DFT (r2SCAN) run on rhombohedral HAsS3 (No. 148) (remark: doubtful: it includes the strain energy of another functional's geometry) finished: ΔE_f = 0.3 eV atom⁻¹
DFT (PBEsol) run on tetragonal Pb2HfSnO6 (No. 123) finished: ΔE_f = -2.0 eV atom⁻¹
DFT (r2SCAN) run on tetragonal Sr2CaTi2O7 (No. 107) (remark: doubtful: it includes the strain energy of another functional's geometry) finished: ΔE_f = -3.4 eV atom⁻¹
MS2 run on SrZrNi2Sb2 (R3m) (remark: doubtful: it includes the strain energy of another functional's geometry) finished: ΔE_f = -0.7 eV atom⁻¹
rVV10 run on cubic nickel oxide (remark: not the ground state) finished: ΔE_f = -0.7 eV atom⁻¹; vs experimental value: formation enthalpy = -58.4 kcal/mol (NaCl type, 298 K)
DFT (PBEsol) run on tetragonal thallium gallium telluride (No. 140) finished: ΔE_f = 0.0 eV atom⁻¹
MACE-MPA-0 (machine-learned potential) run on trigonal ordered PtS1.4Se0.6 (No. 156), ordered P3m1 structure with 20% unlike-atom pairs (remark: doubtful: it includes the strain energy of another functional's geometry) finished: ΔE_f = -0.3 eV atom⁻¹
DFT-LDA run on SrEuCuO4 (I4mm) finished: ΔE_f = -2.4 eV atom⁻¹
DFT (r2SCAN) run on TaVRe2 (P2/m) (remark: doubtful: it includes the strain energy of another functional's geometry) finished: ΔE_f = -0.3 eV atom⁻¹
DFT (PBE) run on monoclinic Zr2PbSi3 (No. 12) finished: ΔE_f = -0.4 eV atom⁻¹
DFT (PBEsol) run on tetragonal LiZnPSe4 (No. 82) finished: ΔE_f = -0.5 eV atom⁻¹
DFT (PBEsol) run on monoclinic CeHfO4 (No. 15) finished: ΔE_f = -3.6 eV atom⁻¹
DFT (PBE) run on hexagonal CdZn2O3 (No. 186) finished: ΔE_f = -1.3 eV atom⁻¹
DFT (PBE) run on monoclinic ordered Ge0.75Si0.25 (No. 8) finished: ΔE_f = 0.0 eV atom⁻¹
DFT (PBE) run on hexagonal TaReSe4 (No. 187) (remark: doubtful: it includes the strain energy of another functional's geometry) finished: ΔE_f = -0.4 eV atom⁻¹
MACE-MPA-0 (machine-learned potential) run on trigonal ordered Mg0.5Hg0.5O (No. 156) finished: ΔE_f = -1.5 eV atom⁻¹
DFT (PBEsol) run on rock-salt AlP (Fm-3m) finished: ΔE_f = -0.4 eV atom⁻¹; vs experimental value: AlP (F-43m): formation enthalpy = -39.8 kcal/mol (298 K)
DFT (PBE) run on orthorhombic Ni2InAs (No. 31) finished: ΔE_f = -0.2 eV atom⁻¹
PET-OMAD-S (machine-learned potential) run on rhombohedral In5Ga2PAs6 (No. 160) finished: ΔE_f = -0.2 eV atom⁻¹
DFT (PBE) run on tetragonal ordered PbS0.6Te0.4 (No. 139) finished: ΔE_f = -0.4 eV atom⁻¹
DFT (PBEsol) run on rhombohedral TlVC2 (No. 160) finished: ΔE_f = 1.0 eV atom⁻¹
DFT (r2SCAN) run on trigonal ordered Cd0.5Hg0.5Se (No. 156) (remark: doubtful: it includes the strain energy of another functional's geometry) finished: ΔE_f = -0.5 eV atom⁻¹
DFT (PBEsol) run on tetragonal BaTiO3 (P4mm) finished: ΔE_f = -3.2 eV atom⁻¹; vs experimental value: formation enthalpy = -1660 kJ/mol (298 K, Barin's thermochemical tables)
PET-OMAD-S+D3(BJ) (machine-learned potential) run on rhombohedral ordered InSe0.5S0.5 (No. 160) finished: ΔE_f = -0.5 eV atom⁻¹